Calculated properties

orthorhombic CoCe6Si3 (space group Immm); r2SCAN; highest magnetic moment on any atom: 0.92 μ_B; μ_0M: 0.24 T; abs((N_↑ − N_↓)/(N_↑ + N_↓)) at E_F: 62 %
SrMn(AsO4)2 (space group P-3); r2SCAN+U; highest magnetic moment on any atom: 2.60 μ_B; μ_0M: 0.00 T; energy change from FM to the most stable non-FM ordering: -1 meV per magnetic atom
tetragonal manganese antimony nitride (space group P-4m2); r2SCAN; highest magnetic moment on any atom: 3.78 μ_B; μ_0M: 0.00 T; abs((N_↑ − N_↓)/(N_↑ + N_↓)) at E_F: 0.0 %; energy change from FM to the most stable non-FM ordering: -338 meV per magnetic atom [measured: Mn3SbN (T1 tetragonal (c/a > 1), P4/mmm): ordered moment = 4.3 μB (for Mn, Mn(I,II) sites, total moment, neutron diffraction)]
monoclinic manganese(III) arsenate (space group C2/c); r2SCAN+U; highest magnetic moment on any atom: 3.32 μ_B; μ_0M: 0.66 T; energy change from FM to the most stable non-FM ordering: 3.1 meV per magnetic atom
monoclinic CoKRbO3 (space group P21/m); r2SCAN+U; highest magnetic moment on any atom: 2.85 μ_B; μ_0M: 0.00 T; energy change from FM to the most stable non-FM ordering: -320 meV per magnetic atom
rhombohedral Ti6Cd13LiCl38 (space group R-3); r2SCAN+U+rVV10 (remark: the magnetic order is undecided); highest magnetic moment on any atom: 1.59 μ_B; μ_0M: 0.10 T; abs((N_↑ − N_↓)/(N_↑ + N_↓)) at E_F: 55 %
antifluorite potassium hexachlororhenate (space group Fm-3m); r2SCAN+rVV10; highest magnetic moment on any atom: 1.81 μ_B; μ_0M: 0.00 T; energy change from FM to the most stable non-FM ordering: -18 meV per magnetic atom [measured: ordered moment = 2.6 μB (for Re, 4.2 K)]
tetragonal Al4Zn4Fe4Zr (space group I4/mmm); r2SCAN; highest magnetic moment on any atom: 2.36 μ_B; μ_0M: 0.55 T; abs((N_↑ − N_↓)/(N_↑ + N_↓)) at E_F: 35 %; energy change from FM to the most stable non-FM ordering: 49 meV per magnetic atom
monoclinic MnSbO3H (space group Cc); r2SCAN+U; highest magnetic moment on any atom: 4.12 μ_B; μ_0M: 0.00 T; energy change from FM to the most stable non-FM ordering: -26 meV per magnetic atom
orthorhombic Re2CaO6 (space group Pmc21); r2SCAN (remark: the magnetic order is undecided); highest magnetic moment on any atom: 0.17 μ_B; μ_0M: 0.00 T; abs((N_↑ − N_↓)/(N_↑ + N_↓)) at E_F: 0.0 %; energy change from FM to the most stable non-FM ordering: -1 meV per magnetic atom
orthorhombic Fe2Mn6Nb3B4 (space group Immm); r2SCAN (remark: the magnetic order is undecided); highest magnetic moment on any atom: 3.68 μ_B; μ_0M: 0.69 T; abs((N_↑ − N_↓)/(N_↑ + N_↓)) at E_F: 27 %
triclinic VNa4O4 (space group P-1); r2SCAN; highest magnetic moment on any atom: 0.68 μ_B; μ_0M: 0.00 T; energy change from FM to the most stable non-FM ordering: -2 meV per magnetic atom
KCuF4 (space group C2/c); r2SCAN+rVV10; highest magnetic moment on any atom: 1.13 μ_B; μ_0M: 0.00 T; energy change from FM to the most stable non-FM ordering: -174 meV per magnetic atom
calcium ferrite-type V2NaO4; r2SCAN+U; highest magnetic moment on any atom: 1.41 μ_B; μ_0M: 0.49 T; energy change from FM to the most stable non-FM ordering: 9 meV per magnetic atom
hexagonal Pd6CoMo (space group P63/mmc); r2SCAN; highest magnetic moment on any atom: 2.41 μ_B; μ_0M: 0.00 T; abs((N_↑ − N_↓)/(N_↑ + N_↓)) at E_F: 0.0 %; energy change from FM to the most stable non-FM ordering: -111.7 meV per magnetic atom
tetragonal gadolinium sesquisulfide (space group I-42d); r2SCAN; highest magnetic moment on any atom: 6.97 μ_B; μ_0M: 0.00 T; energy change from FM to the most stable non-FM ordering: -4 meV per magnetic atom
Fe2O3 (space group Pbca); r2SCAN+U; highest magnetic moment on any atom: 3.91 μ_B; μ_0M: 0.00 T; energy change from FM to the most stable non-FM ordering: -233 meV per magnetic atom [measured: Fe2O3 (maghemite (γ)): saturation magnetisation = 0.5 T; Fe2O3 (α, R-3c): ordered moment = 4.9 μB (for Fe, 4.2 K)]
PdRuF6 (space group R-3); r2SCAN+rVV10; highest magnetic moment on any atom: 1.33 μ_B; μ_0M: 0.00 T
orthorhombic CrBiCa2O6 (space group Cmc21); r2SCAN+U (remark: the magnetic order is undecided); highest magnetic moment on any atom: 0.80 μ_B; μ_0M: 0.08 T; energy change from FM to the most stable non-FM ordering: 0.0 meV per magnetic atom
rhombohedral FeAlB2O6 (space group R-3); r2SCAN+U; highest magnetic moment on any atom: 4.09 μ_B; μ_0M: 0.00 T; energy change from FM to the most stable non-FM ordering: -2 meV per magnetic atom
trigonal NbMnBr6 (space group P-31m); r2SCAN+U+rVV10 (remark: the magnetic order is undecided); highest magnetic moment on any atom: 4.48 μ_B; μ_0M: 0.20 T; energy change from FM to the most stable non-FM ordering: 0.3 meV per magnetic atom
perovskite gadolinium indate; r2SCAN; highest magnetic moment on any atom: 6.85 μ_B; μ_0M: 0.00 T; energy change from FM to the most stable non-FM ordering: -1 meV per magnetic atom
tetragonal Al3Zr5 (space group I4/mcm); r2SCAN; highest magnetic moment on any atom: 0.36 μ_B; μ_0M: 0.18 T; abs((N_↑ − N_↓)/(N_↑ + N_↓)) at E_F: 31 %; energy change from FM to the most stable non-FM ordering: 0.0 meV per magnetic atom
triclinic MnBi2S4 (space group P-1); PBE; highest magnetic moment on any atom: 4.13 μ_B; μ_0M: 0.00 T; energy change from FM to the most stable non-FM ordering: -37 meV per magnetic atom
KMn4PCl6 (space group F-43m); r2SCAN+U; highest magnetic moment on any atom: 4.28 μ_B; μ_0M: 0.00 T; energy change from FM to the most stable non-FM ordering: -63.3 meV per magnetic atom
monoclinic OsSc4Cl5 (space group C2/m); r2SCAN; highest magnetic moment on any atom: 0.12 μ_B; μ_0M: 0.00 T; abs((N_↑ − N_↓)/(N_↑ + N_↓)) at E_F: 0.0 %; energy change from FM to the most stable non-FM ordering: 2 meV per magnetic atom
PrFeRu3Si4 (space group I4/mmm); r2SCAN (remark: 4f moments left out; the magnetic order is undecided); highest magnetic moment on any atom: 0.61 μ_B; μ_0M: 0.00 T; abs((N_↑ − N_↓)/(N_↑ + N_↓)) at E_F: 0.0 %; energy change from FM to the most stable non-FM ordering: -2.6 meV per magnetic atom
Sr2CuO2Cl2 (space group I4/mmm); r2SCAN; highest magnetic moment on any atom: 0.50 μ_B; μ_0M: 0.00 T; energy change from FM to the most stable non-FM ordering: -78 meV per magnetic atom [measured: ordered moment = 0.34 μB (for Cu, neutron diffraction)]
monoclinic chromium(II) fluoride (space group P21/c); r2SCAN; highest magnetic moment on any atom: 3.10 μ_B; μ_0M: 1.19 T; energy change from FM to the most stable non-FM ordering: 1.4 meV per magnetic atom [measured: ordered moment = 4 μB (distorted rutile, for Cr)]
hexagonal NbZr2C (space group P63/mmc); r2SCAN; highest magnetic moment on any atom: 0.37 μ_B; abs((N_↑ − N_↓)/(N_↑ + N_↓)) at E_F: 0.0 %
tetragonal FeMnF6 (space group P4/mmm); r2SCAN+U (remark: the magnetic order is undecided); highest magnetic moment on any atom: 4.12 μ_B; μ_0M: 0.10 T; abs((N_↑ − N_↓)/(N_↑ + N_↓)) at E_F: 100 %; energy change from FM to the most stable non-FM ordering: -4 meV per magnetic atom
orthorhombic FeMoScB2 (space group Cmmm); r2SCAN (remark: the magnetic order is undecided); highest magnetic moment on any atom: 1.98 μ_B; μ_0M: 0.34 T; abs((N_↑ − N_↓)/(N_↑ + N_↓)) at E_F: 18 %; energy change from FM to the most stable non-FM ordering: 0.9 meV per magnetic atom